Computed values

At the r²SCAN level, MgSc2GeO6 (R3) (on the lattice of MgSc2SnO6) (remark: without LO-TO splitting) shows an ω_max(Γ) of 610 cm⁻¹.
According to GGA-PBEsol, orthorhombic CNNb2 (Pmma) has a density of electronic states g(E) within roughly 0.2 eV on either side of the Fermi level of 0.460 states/eV per atom.
According to r²SCAN+SOC, GaSc2Au (Fm-3m) has a density of electronic states g(E) within roughly 0.2 eV on either side of the Fermi level of 0.615 states/eV per atom.
At the r²SCAN level, orthorhombic CN2TaW2 (Amm2) shows a ρ_calc of 15.54 g/cm³, an average nearest-neighbor distance ⟨d_NN⟩ of 2.186 Å, a cell parameter a of 2.859 Å, a unit-cell parameter b of 2.917 Å, a c of 15.08 Å and a Ta-site bond length averaged over the 6 nearest neighbours of 2.235 Å.
According to HSE, orthorhombic Ag2MnSe4Zr (Fmm2) has an atomic volume of 27.5 A^3/atom.
According to PET-OMat-S (machine-learned potential), MgZn2S2Se (P3m1) (-1% biaxial strain in the (0001) plane) has a strain energy per atom of 1.677 meV per atom and a half-trace of the in-plane stress tensor (compression negative) of -1.224 GPa.
At the TPSS level, CaH2 (P42/mnm) shows an enthalpy of formation of -0.52 eV per atom. As measured, CaH2 (Pnma) has a formation enthalpy of -181 kJ/mol.
At the r²SCAN+D3(BJ) level, Be2Zn4S2TeSe3 (C2) shows an ε_∞ (isotropic average) of 6.148 and a static refractive index n(0) averaged over directions of 2.479.
According to GGA-PBEsol, orthorhombic IrNiRu2 (Pmm2) has a Poisson's ratio ν_H in the Hill approximation of 0.262, a v_L (polycrystal) of 6.271 km s⁻¹, a transverse sound velocity v_t of the polycrystalline aggregate of 3.562 km s⁻¹ and a Debye temperature Θ_D from the average sound velocity of 503.3 K.
According to r²SCAN, orthorhombic Ba2GeO4 (Fddd) has a directional harmonic mean hole mass ⟨1/m_h*⟩⁻¹ of 2.102 mₑ.
At the r²SCAN+D3(BJ) level, rhombohedral Bi4SSe2 (R-3m) shows a min. optical phonon freq. at Γ (imag. as negative) of 22.06 cm⁻¹.
At the GGA-PBEsol level, tetragonal Au2Cu2Sn (I4mm) shows an enthalpy of formation of -0.02 eV per atom.
At the PET-OMAD-S (machine-learned potential) level, orthorhombic AlB3P2Sb2 (Cmm2) shows a compression modulus of 102 GPa.
According to r²SCAN, rhombohedral Cd3HgTe7Zn3 (R3m) has an atomic volume of 32.4 A^3/atom.
According to PET-OMat-S (machine-learned potential), rhombohedral AsNaSe2 (R-3m) has a min. optical phonon freq. at Γ (imag. as negative) of 61.61 cm⁻¹.
According to MACE-MPA-0 (machine-learned potential), BaRhCu2 (R-3m) has an enthalpy of formation of -0.10 eV per atom.
According to HSE, tetragonal GeHg2Te4 (I-4) has a min. optical phonon freq. at Γ (imag. as negative) of 34.87 cm⁻¹.
At the TPSS level, tetragonal IrNi4PtRu2Si4 (I4mm) shows a total magnetic moment per atom of 0.10 μB/atom.
At the GGA-PBEsol level, tetragonal N4Si2SrZn (I-4) (remark: without LO-TO splitting) shows an ω_max(Γ) of 889 cm⁻¹.
At the evGW@r²SCAN level, monoclinic Ba2MgS4Sr (P2/m) shows a calculated band gap E_g of 3.81 eV.
According to GGA-PBEsol, hexagonal CNi2 (P-62m) (lattice fixed to that of Ni2B) has a density of electronic states g(E) within roughly 0.2 eV on either side of the Fermi level of 0.422 states/eV per atom.
According to HSE, CuAu-type In0.5Ga0.5P has a calculated band gap E_g of 1.80 eV. As measured, In0.5Ga0.5P (alloy, F-43m) has a band gap of 1.9 eV (295 K).
According to rVV10, monoclinic AlI4Y (C2/m) has a compression modulus of 15 GPa.
According to LDA, orthorhombic SeSi2 (Cmcm) (P = 2 GPa) has an atomic volume of 20.9 A^3/atom.